Computed values

When rock-salt CdTe is calculated with PET-OMat-S (machine-learned potential), the V/N is 28.9 A^3/atom. Experiment gives CdTe (F-43m) a volume of 34.01 Å³/atom (diffraction).

We ran r2SCAN meta-GGA on a neutral Ru self-interstitial (Ruᵢ) in eta-NRu₂Zr₄ (relative to the pure elements, supercell of 28 atoms) and found that its E_form is 4.84 eV.

We ran PET-OMat-S+D3(BJ) (machine-learned potential) on an ultrathin sheet of BrClHf₂N₂ (space group R3m) (N = 2 layers) and found that its cleaving energy is 0.31 J m-2.

When the (110) face of pyrite-type CoTe₂ (slab thickness = 6.7 Å) is calculated with DFT-LDA, the density of states N(E) averaged over approximately E_F ± 0.2 eV is 0.896 states/eV per atom.

We ran r2SCAN+D3(BJ) on SSb₄Se₃Te₂ (space group Cm) (remark: doubtful) and found that its electron effective mass m* is 0.78 mₑ.

We ran GGA-PBE on rock-salt TiC (space group Fm-3m) and found that its formation energy per atom is -0.90 eV per atom. In the lab, it shows a formation enthalpy of -185 kJ/mol (NaCl type, 298 K).

We ran HSE06@PBE on a thin (112̄0)-oriented layer of ordered Mg₀.₅Zn₀.₅Se (~10 Å thick, outermost Se replaced by Te) and found that its calculated E_g is 3.15 eV.

We ran r2SCAN meta-GGA on GePt₆Si₂ (space group P6̄) and found that its calculated E_g is 0.00 eV.